Computed values

[DFT (PBEsol)] RbTl3I4 [Cmmm], neutral Tl-on-Rb antisite, 32-atom cell: calculated largest Eg near the Fermi energy = 2.070 eV, calculated E_LUMO − E_HOMO = 2.070 eV
[N12] Ba2ZrPdO6 [Fm-3m]: calculated largest Eg near the Fermi energy = 1.149 eV, calculated E_LUMO − E_HOMO = 1.149 eV
[GFN1-xTB (tight binding)] GeSi5 [P-6m2, No. 187], neutral O_i defect, supercell of 48 atoms: calculated largest Eg near the Fermi energy = 0.318 eV, calculated E_LUMO − E_HOMO = 0.318 eV
[r2SCAN+D3(BJ)] Mg2Cd3Se2Te3 [Cm]: calculated largest Eg near the Fermi energy = 1.654 eV, calculated E_LUMO − E_HOMO = 1.654 eV
[DFT (PBEsol)] monoclinic BaLiO4P, Si_P defect, 1 out of 6: calculated largest Eg near the Fermi energy = 4.575 eV, calculated E_LUMO − E_HOMO = 0.000 eV
[DFT-LDA] MoNbS3Se, Br_Se defect in a sheet, 1 out of 6: calculated largest Eg near the Fermi energy = 1.018 eV, calculated E_LUMO − E_HOMO = 0.000 eV
[HSE06+D3(BJ)] ZrSn4S4Se6 [P3m1], neutral Se vacancy (site 5 of 6), 45-atom cell: calculated largest Eg near the Fermi energy = 0.759 eV, calculated E_LUMO − E_HOMO = 0.000 eV
[HSEsol] Cd5HgSe3Te3 [P3m1, No. 156], neutral V_Te defect (site 2 of 3), supercell of 36 atoms: calculated largest Eg near the Fermi energy = 0.970 eV, calculated E_LUMO − E_HOMO = 0.970 eV
[PBEsol+D3] S5SeZn6 [C2, No. 5], neutral V_S defect (site 2 of 3), supercell of 36 atoms: calculated largest Eg near the Fermi energy = 2.108 eV, calculated E_LUMO − E_HOMO = 2.108 eV
[r2SCAN+rVV10] GePt3Si2Ti3 [Imm2, No. 44], substitutional vanadium impurity at the titanium site (site 1 of 2), 1 out of 12: calculated largest Eg near the Fermi energy = 0.526 eV, calculated E_LUMO − E_HOMO = 0.000 eV
[DFT (PBEsol)] MgS5SeZn5 [Cm, No. 8], neutral S_i defect, supercell of 36 atoms: calculated largest Eg near the Fermi energy = 1.559 eV, calculated E_LUMO − E_HOMO = 1.559 eV
[HSE06 hybrid DFT] H6LiNaSi [P312, No. 149], neutral V_H defect, supercell of 72 atoms: calculated largest Eg near the Fermi energy = 2.349 eV, calculated E_LUMO − E_HOMO = 0.923 eV, total spin magnetic moment of the cell = 1 Bohr magnetons, maximum local spin moment = 0.047 Bohr magnetons
[PBE0] Al2CNOSc [R-3m, No. 166]: calculated largest Eg near the Fermi energy = 1.721 eV, calculated E_LUMO − E_HOMO = 1.721 eV
[HISS] Cd2SSe4Zn3 [R3m, No. 160]: calculated largest Eg near the Fermi energy = 2.294 eV, calculated E_LUMO − E_HOMO = 2.294 eV
[DD-RSH-CAM] CdMg2S6Zn3 [Cm, No. 8]: calculated largest Eg near the Fermi energy = 4.061 eV, calculated E_LUMO − E_HOMO = 4.061 eV
[HSEsol] RhScTe [F-43m, No. 216]: calculated largest Eg near the Fermi energy = 0.953 eV, calculated E_LUMO − E_HOMO = 0.953 eV
[HSE06 hybrid DFT] rutile HfO2 [P42/mnm, No. 136]: calculated largest Eg near the Fermi energy = 5.607 eV, calculated E_LUMO − E_HOMO = 5.607 eV [measured: HfO2 (phase not stated): band gap = 5.8 eV]
[HSE06 hybrid DFT] Ba2O5Sc2 [Pbam, No. 55], Se_O defect (site 2 of 3), 1 out of 20: calculated largest Eg near the Fermi energy = 3.474 eV, calculated E_LUMO − E_HOMO = 3.474 eV
[GW (G0W0 from r2SCAN)] B3Ca4LiN6 [Im-3m, No. 229], Ga_B defect, 1 out of 6: calculated largest Eg near the Fermi energy = 3.267 eV, calculated E_LUMO − E_HOMO = 3.267 eV
[PBE0+SOC] SSe7Sn2Ti2 [P3m1, No. 156], neutral V_Se defect (site 3 of 7), supercell of 36 atoms: calculated largest Eg near the Fermi energy = 1.091 eV, calculated E_LUMO − E_HOMO = 1.091 eV
[DD-RSH-CAM] Pb4S3Te [Amm2, No. 38]: calculated largest Eg near the Fermi energy = 0.630 eV, calculated E_LUMO − E_HOMO = 0.630 eV
[HSE06 hybrid DFT] AlBN2 [R3m, No. 160]: calculated largest Eg near the Fermi energy = 4.467 eV, calculated E_LUMO − E_HOMO = 4.467 eV
[HSE06 hybrid DFT] Li8N2Te [I41md], As substituting for N, 1 in 8: calculated largest Eg near the Fermi energy = 2.880 eV, calculated E_LUMO − E_HOMO = 2.880 eV
[HSE12s] Pb3Se4Sn [Pmn21, No. 31], neutral V_Se defect (site 3 of 3), supercell of 32 atoms: calculated largest Eg near the Fermi energy = 0.544 eV, calculated E_LUMO − E_HOMO = 0.544 eV
[HSE06 hybrid DFT] α-F4OU, H_F defect (site 3 of 3), 1 out of 24: calculated largest Eg near the Fermi energy = 3.064 eV, calculated E_LUMO − E_HOMO = 3.064 eV
[MN12-SX] Cu2S3Si [Cmc21, No. 36], Sb_Cu defect, 1 out of 12: calculated largest Eg near the Fermi energy = 1.379 eV, calculated E_LUMO − E_HOMO = 1.379 eV [measured: undoped Cu2S3Si (Cc): band gap = 2.56 eV (powder)]
[HSE06 hybrid DFT] CoCs2FS2 [P-3m1, No. 164]: calculated largest Eg near the Fermi energy = 2.148 eV, calculated E_LUMO − E_HOMO = 2.148 eV
[DFT-LDA] Al7As6P [Cm, No. 8], Ge_As defect (site 6 of 6), 1 out of 18 (remark: doubtful: the result may owe much to the strain of another method's geometry): calculated largest Eg near the Fermi energy = 1.062 eV
[HSE06 hybrid DFT] BeMgP4Sn2 [I-4, No. 82], In_Mg defect, 1 out of 4: calculated largest Eg near the Fermi energy = 1.714 eV, calculated E_LUMO − E_HOMO = 0.000 eV
[HSE06 hybrid DFT] chalcopyrite AgGaS2 [I-42d], Bi substituting for Ga, 1 in 8: calculated largest Eg near the Fermi energy = 2.047 eV, calculated E_LUMO − E_HOMO = 2.047 eV [measured: undoped AgGaS2 (I-42d): band gap = 2.7 eV (77 K, photoluminescence excitation)]
[r2SCAN meta-GGA] Cl2H4O2V [C2/m, No. 12], S_Cl defect, 1 out of 10 (remark: not the ground state): calculated largest Eg near the Fermi energy = 1.640 eV, calculated E_LUMO − E_HOMO = 0.230 eV
[r2SCANh] F5KRb4 [I4/m, No. 87], Cs_Rb defect, 1 out of 12: calculated largest Eg near the Fermi energy = 7.277 eV, calculated E_LUMO − E_HOMO = 7.277 eV